Simulation summary

[B3LYP] ordered Ba0.5Sr0.5O (space group R-3m, rhombohedral), ordered, space group R-3m: calculated bandgap = 4.28 eV
[LAK] InCa (space group Pm-3m, cubic), uniaxial strain ∥ [111]: -2%: electronic DOS in a window of about ±0.2 eV centered on the Fermi energy = 0.425 states/eV per atom, ⟨vF⟩ = 9.769 10⁵ m/s
[LAK] ordered In0.75Ga0.25P (space group R3m, rhombohedral), (0001) biaxial strain, ε = -1.6%: hole conductivity effective mass (directional harmonic mean) = 0.259 mₑ
[MACE-MPA-0 (machine-learned potential)] vanadium dioxide (VO2) (space group Fm-3m, cubic), at 6 GPa: lowest zone-centre optic mode frequency (negative when imaginary) = 212.7 cm-1
[MACE-MPA-0 (machine-learned potential)] Ga2SiO5 (space group Pnma, orthorhombic), (010) biaxial strain, ε = -3%: elastic strain energy = 13.74 meV atom⁻¹, ⟨σ∥⟩ (tension positive) = -6.318 GPa
[r2SCAN+rVV10] SnVSe2S2 (space group P3m1, trigonal): electronic DOS in a window of about ±0.2 eV centered on the Fermi energy = 0.358 states/eV per atom, spin polarisation near the Fermi level = 73.70 %, highest spin moment of any atom = 1.387 μB
[GFN1-xTB (tight binding)] Ag3NaI4 (space group P-43m, cubic), (001) biaxial strain, ε = +0.75%: hole conductivity effective mass (directional harmonic mean) = 0.735 mₑ, elastic strain energy = 0.313 meV atom⁻¹, ⟨σ∥⟩ (tension positive) = 0.180 GPa
[SevenNet-0 (machine-learned potential)] Sc6AlN7 (space group C2/m) (remark: without LO-TO splitting): highest optical phonon frequency at Γ = 669 cm-1
[PBEsol] Sn2Ge3SiN8 (space group Cm), -1.2% uniaxial strain along [001]: length of lattice vector a = 10.30 Å, unit-cell parameter b = 5.939 Å, unit-cell parameter c = 5.929 Å, crystal density = 6.606 g/cc, mean NN distance = 1.942 Å, d_min(N–first shell) = 1.886 Å
[HSE06] germanium (Ge), at 1.5 GPa: calculated lowest direct bandgap = 1.109 eV
[PET-OMat-S (machine-learned potential)] Ga2AsBi (space group P-4m2, tetragonal): mean atomic volume = 28.6 A^3/atom
[r2SCAN] ordered GaP0.8As0.2 (space group R3m, rhombohedral): CBM effective mass = 0.31 mₑ
[r2SCAN] Ta2Nb2TiC5 (space group Cm) (remark: doubtful: it includes the strain energy of another functional's geometry): formation energy per atom = -0.77 eV/atom
[PBEsol] cubic perovskite barium titanate, at 4 GPa (remark: without LO-TO splitting): highest optical phonon frequency at Γ = 482 cm-1; vs experiment: BaTiO3 (P4mm) at ambient pressure: highest zone-centre phonon = 515 cm⁻¹ (single crystal, Raman)
[HSE06@PBE] Zn3S2Se (space group Cm, monoclinic): calculated bandgap = 2.79 eV
[MACE-MPA-0 (machine-learned potential)] Lu3La3Ga2O10 (space group Fmm2): lowest zone-centre optic mode frequency (negative when imaginary) = -166.2 cm-1
[vdW-DF-cx] VSSe (space group P-6m2), no spin: electronic DOS in a window of about ±0.2 eV centered on the Fermi energy = 1.030 states/eV per atom, energy relative to the solution obtained from ferromagnetic initial spins = 21.61 meV per V atom
[rev-vdW-DF2] manganese(II) iodide (MnI2) (space group C2/m, monoclinic): d_min(Mn–first shell) = 2.876 Å, longest Mn–neighbour distance in the first coordination sphere = 2.896 Å
[r2SCAN] Al4Cu3Ag3La2 (space group Amm2, orthorhombic), uniaxial strain ∥ [010]: +1.6%: length of lattice vector a = 8.630 Å, unit-cell parameter b = 5.505 Å, unit-cell parameter c = 9.432 Å, crystal density = 6.671 g/cc, mean NN distance = 2.705 Å, d_min(Ag–first shell) = 2.662 Å
[PBE] titanium dioxide (TiO2) (space group P6_222, hexagonal) (remark: doubtful): hole conductivity effective mass (directional harmonic mean) = 1.740 mₑ; vs experiment: TiO2 (anatase, I41/amd): hole mass = 0.8 m_e
[AM05] IrCoPt2Si4 (space group Pm, monoclinic): electronic DOS in a window of about ±0.2 eV centered on the Fermi energy = 0.193 states/eV per atom
[SevenNet-l3i5 (machine-learned potential)] NiPd (space group R-3m, rhombohedral), relaxed from the CuPt structure type: mean atomic volume = 13.4 A^3/atom
[PBEsol] ordered Ge0.9Si0.1 (space group R3m, rhombohedral), (0001) biaxial strain, ε = -2.4%: mean atomic volume = 21.6 A^3/atom
[LDA] AuSbAsCl (space group P3m1, trigonal), at 2 GPa: electronic DOS in a window of about ±0.4 eV centered on the Fermi energy = 0.463 states/eV per atom